Calculated properties

indium oxide In₂O₃ (space group Pbcn, No. 60), (010) slab, film thickness 5.6 Å | GGA-PBE | computed bandgap: 0.65 eV [experiment: bulk In2O3 (cubic, Ia-3): band gap = 2.8 eV]
Cs₂H₄AsPO₈ (space group Pm, No. 6) | HSE | computed bandgap: 6.33 eV
ordered GeS₀.₂Te₀.₈ (space group Cm, No. 8) | GGA-PBEsol | computed bandgap: 0.34 eV
B20 RuGe (space group P2₁3, No. 198) | GGA-PBE (remark: doubtful: the gap is so narrow that the bands may be crossed or inverted) | computed bandgap: 0.14 eV [experiment: band gap = 0.15 eV (B20 cubic, ceramic, electrical resistivity)]
cesium platinum bromide Cs₂PtBr₆, (110) film, thickness ≈ 8 Å, indices referred to the ordered cell, Cl substituted for the outermost Br | HSE06@PBE | computed bandgap: 2.86 eV
ordered HfSe₁.₅S₀.₅, sheet | LDA | computed bandgap: 0.57 eV
NaGeI₃ (space group P2₁/m, No. 11), sheet, 2 layers thick | PBE0@PBE | computed bandgap: 4.12 eV
RuNbO4 (space group F222) | HSE03 | computed bandgap: 0.00 eV
titanium nickel silicide TiNiSi₂ (space group Pmn2₁, No. 31), (100) slab, film thickness 5.7 Å | LDA | computed bandgap: 0.00 eV
SnSi2Ge3 (space group I-4m2), (100) surface, 6.1 Å film, hydrogen-capped | PBE0@PBE | computed bandgap: 2.38 eV
CsI (space group Fm-3m), (110) surface, 13.5 Å film | HSE06@PBE | computed bandgap: 4.40 eV [experiment: bulk CsI (Pm-3m): band gap = 6.4 eV (host lattice of activated phosphor)]
α-quartz SiO₂ (space group P3₁21, No. 152) | LDA | computed bandgap: 7.11 eV [experiment: band gap = 9.0 eV (quartz, approximate)]